DFT results

Li6C3Br2 (P21/c), temperature: 300
functional: Boltzmann equation in PET-MAD, on a structure that the potential relaxed and DFT didn't
average phonon broadening relative to mode frequency at 300 K from the BTE with a machine-learning force field: 13.25 %

Sr2AlWO6 (Fm-3m)
functional: r2SCAN+rVV10
ΔE_f: -3.06 eV/atom

Sc4ZrAu5 (P4/m)
functional: r2SCAN
incompressibility: 118 GPa

Ag4CuI5 (P4/n)
functional: r2SCAN
electronic contribution to the dielectric constant from r2SCAN: 5.15

CrO3 (Pnma)
functional: r2SCAN+rVV10
average volume per atom: 12.7 Å^3/atom
measured: CrO3 (Ama2): volume 14.71 Å³/atom (diffraction)

CuBe2BS4 (P-42m), (101) surface
functional: r2SCAN
E_surf: 0.62 J/m²

T′-La2CuO4, temperature: 300, mass of: La, mass: 75.0
functional: Boltzmann equation in the hybrid HSE06, with La's mass set to 75
remark: without scattering by spins, k-mesh untested
average lattice thermal conductivity at 300 K from the Boltzmann transport equation (HSE06, mass of one element changed): 8.76 W/m-K
lattice thermal conductivity along the most conductive direction at 300 K from the Boltzmann transport equation (HSE06, atomic mass of one element changed): 10.71 W/m-K
smallest principal value of the HSE06 BTE lattice thermal conductivity tensor at 300 K with the mass of one element artificially altered: 4.86 W/m-K
phonon thermal conductivity anisotropy (highest/lowest direction) at 300 K from the Boltzmann equation in HSE06, with mass substitution on one element: 2.20
isotopically pure κ_lat at 300 K (orientational average, phonon BTE, HSE06, mass substitution on one element): 8.81 W/m-K
a-axis phonon thermal conductivity κ_ph at T = 300 K from HSE06 Boltzmann transport with one element's mass artificially changed: 10.71 W/m-K

SrHgSiS4 (Pnn2)
functional: r2SCAN+rVV10, for one domain at 0 K
magnitude of d_33 along [001]: 2.6 pC/N